First-principles data

InGa2Sb3 (P3m1) was studied in DFT (PBEsol), where its E_f equals -0.08 eV/atom.
Within DFT (PBEsol), TiMoN (I41md) is found to have a volume per atom of 11.8 Å^3/atom.
Cr₄Ni₂B (Fd-3m, cubic) was studied in DFT (PBE), where its net magnetic moment μ equals 0.00 μ_B/atom.
Within vdW-DF-cx, InN (+3% uniaxial deformation along [0001], cell otherwise fixed) is found to have an E_strain of 8.900 meV per atom and an applied uniaxial stress (σ > 0 for tension) of 5.850 GPa.
Fe₄Co (I4/mmm, tetragonal) was studied in DFT (PBE), where its density of electronic states g(E) within roughly 0.2 eV on either side of the Fermi level equals 1.156 states/eV per atom, its spin polarization ratio near the Fermi energy equals -40.97 % and its maximum site-projected spin moment equals 2.412 μ_B.
LaAu₂ (P6/mmm, hexagonal) was studied in DFT (LDA), where its density of electronic states g(E) within roughly 0.2 eV on either side of the Fermi level equals 0.828 states/eV per atom and its average band velocity magnitude at EF equals 4.523 10⁵ m/s.
K₂SrC₂O₆ (R-3m, rhombohedral) (cell parameters taken from K₂CaC₂O₆) was studied in hybrid DFT (HSE06), where its computed lowest direct bandgap equals 5.987 eV.
ordered Si₀.₅Sn₀.₅ (Imm2, orthorhombic) was studied in PBE0, where its computed lowest direct bandgap equals 1.069 eV.
In4GaAlP6 (P3m1) was studied in DFT (PBEsol) (remark: without LO-TO splitting), where its top zone-centre optical mode equals 432 cm-1.
SnGe₂N₄ (Imma, orthorhombic) (+1% equibiaxial strain in (001)) was studied in r²SCAN+rVV10, where its volume per atom equals 11.1 Å^3/atom.
Within DFT (PBEsol), Na₃CuO₂ (Ibam, orthorhombic) (-2.4% biaxial (001) strain at constant perpendicular cell length) is found to have a mean nearest-neighbour (NN) spacing of 2.078 Å, a smallest first-neighbour distance of copper of 1.855 Å and a longest Cu bond length in the first coordination shell of 1.855 Å.
HfTi3O8 (P-4m2) (-0.5% biaxial strain in the (100) plane) was studied in DFT (PBEsol), where its cell parameter along the c axis equals 9.744 Å, its calculated density equals 5.244 g/cm³, its mean nearest-neighbour (NN) spacing equals 1.956 Å, its smallest first-neighbour distance of hafnium equals 1.990 Å, its longest Hf bond length in the first coordination shell equals 2.158 Å and its strain along the (100) plane normal equals 0.396 %.
TeMoO6 (P4/mmm) (at 10 GPa) was studied in DFT (PBE), where its ΔV/V0 equals -4.539 %.
TiCl₄ (P2/c, monoclinic) was studied in GLLB-SC (remark: doubtful), where its electron effective mass equals 4.37 m₀.
Within MS2, ordered Nb₀.₅Ta₀.₅N (P-6m2, hexagonal) is found to have an E_f of -1.24 eV/atom.
Within MACE-MPA-0 (machine-learned potential), MgGeAs₂ (I-42d, tetragonal) is found to have a G_VRH of 19.97 GPa, a Young's modulus (Voigt–Reuss–Hill average) of 53.56 GPa, an elastic modulus C11 of 80.66 GPa, an elastic modulus C12 of 52.85 GPa, an elastic modulus C13 of 47.58 GPa and an elastic modulus C33 of 59.55 GPa.
Zn2STe (R3m) (-1.6% biaxial strain in the (0001) plane) was studied in PBE+D3 (remark: doubtful: the gap is so narrow that the bands may be inverted), where its harmonic mean of the directional hole effective masses equals 0.170 m₀.
Within DFT (PBEsol), a 2D sheet of PbBi₂Te₄ is found to have a cell parameter a of 4.392 Å, a mean nearest-neighbour (NN) spacing of 3.107 Å and an out-of-plane distance between the outermost atoms of 11.26 Å.
Cr₃NbN₄ (P4/mmm, tetragonal) was studied in revPBE, where its net magnetic moment μ equals 1.01 μ_B/atom.
In₂AlP₂Sb (Imm2, orthorhombic) (ε_[001] = +2%, uniaxial) was studied in SCAN, where its E_strain equals 1.822 meV per atom and its applied uniaxial stress (σ > 0 for tension) equals 1.241 GPa.
Within MACE-MPA-0+D3(BJ) (machine-learned potential), ZrGeO4 (P-4m2) is found to have a wavenumber of the lowest-lying optical phonon at the Brillouin zone centre (negative if imaginary) of -88.90 cm-1.
W₃VS₅Se₃ (P3m1, trigonal) (+3% equibiaxial strain in (0001)) was studied in hybrid DFT (HSE06), where its net magnetic moment μ equals 0.09 μ_B/atom.
ordered Ga₁.₅Al₀.₅O₃ (Cm, monoclinic) (+3% biaxial (001) strain at constant perpendicular cell length) was studied in DFT (PBE), where its E_strain equals 20.85 meV per atom and its mean in-plane normal stress in the tension-positive convention equals 10.37 GPa.
Mn₃Co₆Ga₂Si (I4/mmm, tetragonal) (+1% biaxial (001) strain at constant perpendicular cell length) was studied in MACE-MPA-0 (machine-learned potential), where its E_strain equals 2.775 meV per atom and its mean in-plane normal stress in the tension-positive convention equals 3.749 GPa.
Within DFT (PBE), Pb₂TiSnO₆ (R3m, rhombohedral) is found to have an E_f of -1.79 eV/atom.
PtSn₄ (Ccce, orthorhombic) was studied in DFT (LDA), where its volume per atom equals 23.0 Å^3/atom. In the lab, it shows a volume of 23.39 Å³/atom (diffraction).
Within PET-OMAD-S (machine-learned potential), ZnO (P63mc) is found to have a wavenumber of the lowest-lying optical phonon at the Brillouin zone centre (negative if imaginary) of 61.96 cm-1.
Within DFT (PBEsol), SrSi₂ (R-3m, rhombohedral) is found to have a Debye temperature derived from elastic moduli of 411.9 K. Experimentally, SrSi2 (P4332) has a Debye temperature of 380 K (polycrystal, from elastic constants, quoted from Hashimoto et al.).
Within PET-OMAD-S (machine-learned potential), Sn2CGe (R3m) is found to have a volume per atom of 21.6 Å^3/atom.
R-Nb₂O₅ was studied in DFT (PBE), where its harmonic mean of the directional hole effective masses equals 1.980 m₀.
KMgScN₂ (P-4m2, tetragonal) was studied in GW (G0W0@PBE), where its computed lowest direct bandgap equals 3.355 eV.
Within PET-OMat-S+D3(BJ) (machine-learned potential), InGaAlP₃ (Cm, monoclinic) is found to have a Debye temperature derived from elastic moduli of 385.4 K.